RhRuZn2 [Fm-3m] was studied in WC, where its density of states N(E) averaged over approximately EF ± 0.2 eV equals 1.359 states/eV per atom, its ⟨vF⟩ equals 3.220 10⁵ m/s, its spin polarization P close to the Fermi level equals -41.44 % and its largest single-site spin moment (m_max) equals 0.529 Bohr magnetons.
Within DFT (PBEsol), 4H-silicon carbide (started as P63mc) is found to have a bulk modulus K of 222 GPa. As measured, it has a bulk modulus of 220 GPa (4H, 300 K, adiabatic, from measured elastic constants).
HfN7Ti4V2 [R3m] was studied in DFT (PBEsol), where its density of states N(E) averaged over approximately EF ± 0.4 eV equals 0.520 states/eV per atom.
MgS4Zn3 [Pm-3m] (at 5 GPa) was studied in PBE+D3(BJ) (remark: doubtful), where its density of states N(E) averaged over approximately EF ± 0.2 eV equals 0.073 states/eV per atom.
Within HSE06@PBE, Ga6P5As [P3m1] is found to have a computed minimum vertical band gap of 2.117 eV.
Al2Ga5InTe8 [P3m1] was studied in r2SCAN+D3(BJ), where its conduction-band effective mass equals 0.36 m0.
As2Ba2Mn3O2 [I4/mmm] (on the lattice of Ba2Zn3As2O2) was studied in DFT (PBEsol) (remark: doubtful), where its density of states N(E) averaged over approximately EF ± 0.2 eV equals 0.540 states/eV per atom and its spin polarization P close to the Fermi level equals -33.49 %.
Within PET-OMat-S (machine-learned potential), Al3Ge2Ni5 [P4/mmm] is found to have a bulk modulus K of 144 GPa.
Within SCAN, C14 Laves phase TiFe2 [P63/mmc] (remark: doubtful: it includes the strain energy of another functional's geometry) is found to have a formation energy from the elements of -0.28 eV atom⁻¹. As measured, it has a formation enthalpy of -81.6 kJ/mol (298 K, solution calorimetry in liquid Al).
Within WC, γ-nickel is found to have a magnetization M of 0.61 μ_B/atom. Experiment gives it a saturation moment per atom of 0.606 μB (fcc, 0 K).
Within DFT (PBEsol), AuGeNiPd [P3m1] is found to have a density of states N(E) averaged over approximately EF ± 0.2 eV of 0.623 states/eV per atom.
Within DFT (PBE), Hf3S10Zr2 [C2/m] (+2% uniaxial strain along [010]) is found to have a conduction-band effective mass of 0.60 m0.
HfNbO8Ti2 [P-4m2] was studied in SevenNet-l3i5 (machine-learned potential) (remark: without LO-TO splitting), where its highest phonon wavenumber at q = 0 (without LO–TO splitting) equals 660 cm^-1.
Ge7Se6Te [C2/m] (at 1.5 GPa) was studied in PBE0, where its computed minimum vertical band gap equals 0.706 eV.
tin disulfide (SnS2) [Fd-3m] (+1% uniaxial strain along [110]) was studied in r2SCAN meta-GGA, where its strain-induced change in total energy equals 0.547 meV per atom and its longitudinal stress in uniaxial tension (+) or compression (−) equals 0.735 GPa.
AlLa2O6Sc [R-3] was studied in rSCAN, where its formation energy from the elements equals -3.78 eV atom⁻¹.
Within PET-MAD-S 1.6 (machine-learned potential), C3Ge2Si5 [R3m] (remark: without LO-TO splitting) is found to have a highest phonon wavenumber at q = 0 (without LO–TO splitting) of 814 cm^-1.
AgAu4Pd [P-6m2] was studied in PET-MAD-S 1.6 (machine-learned potential), where its mean atomic volume equals 17.6 Å³/atom.
EuCdGeSe4 [Ama2] was studied in PBE+U, where its magnetization M equals 1.00 μ_B/atom.
Within GFN1-xTB (tight binding), C7Si6Sn [I-4m2] is found to have a computed bandgap energy of 1.83 eV.
Within DFT (PBE), Al2O6SrTi [I-42m] is found to have a computed bandgap energy of 1.40 eV.
Within DFT (PBE), lithium aluminate (LiAlO2) [P4_12_12] is found to have a computed bandgap energy of 4.79 eV.
Within PET-OMat-S (machine-learned potential), HgMnTe2 [P-3m1] is found to have a formation energy from the elements of -0.17 eV atom⁻¹.
Within PW91, GeHgLa2O6 [P4/mmm] is found to have a density of states N(E) averaged over approximately EF ± 0.2 eV of 0.329 states/eV per atom.
CdMgS4Zn2 [P3m1] was studied in DFT (PBEsol), where its C13 equals 45.23 GPa, its C33 equals 119.8 GPa, its C44 equals 19.50 GPa, its ν_VRH equals 0.343, its vL (polycrystal) equals 5.048 km/s and its polycrystalline transverse sound velocity equals 2.470 km/s.
Within DFT (PBEsol), GeO2Pb [Cmc2_1] is found to have a formation energy from the elements of -1.13 eV atom⁻¹.
Within PET-OMAD-S (machine-learned potential), GeSi [P3m1] (+0.75% shear strain between [1-100] and [0001]) is found to have a strain-induced change in total energy of 0.163 meV per atom and a σ_shear of 0.315 GPa.
Within DFT-LDA, ZrSi7C8 [P3m1] is found to have a direction-averaged hole mass mh (harmonic mean) of 0.926 m0.
Within spline MEAM (force field), hcp titanium is found to have a C44 of 54.99 GPa, a ν_VRH of 0.314, a vL (polycrystal) of 6.224 km/s, a polycrystalline transverse sound velocity of 3.241 km/s and a Debye temperature from elastic constants of 416.6 K. Experiment gives Ti (P63/mmc) a C44 of 46.7 GPa (hcp, single crystal, 298 K), a Poisson's ratio of 0.34 (>99% purity), a longitudinal speed of sound of 6.07 km/s (polycrystal, 295 K), a transverse speed of sound of 3125 m/s (298 K) and a Debye temperature of 420 K (compiled low-temperature limit).
Within PBEsol+U, Cl2FeH4O2 [C2/m] (+1.5% biaxial strain in the (010) plane, other dimensions held) is found to have a largest single-site spin moment (m_max) of 3.777 Bohr magnetons.
BrFNa2 [Pmmn] (-1.6% biaxial strain in the (100) plane) was studied in CHGNet 0.3.0 (machine-learned potential), where its strain-induced change in total energy equals 2.035 meV per atom and its avg. in-plane stress (+ = tension) equals -0.934 GPa.
As2BaCdSr [P3m1] was studied in DFT (PBEsol), where its C44 equals 23.17 GPa.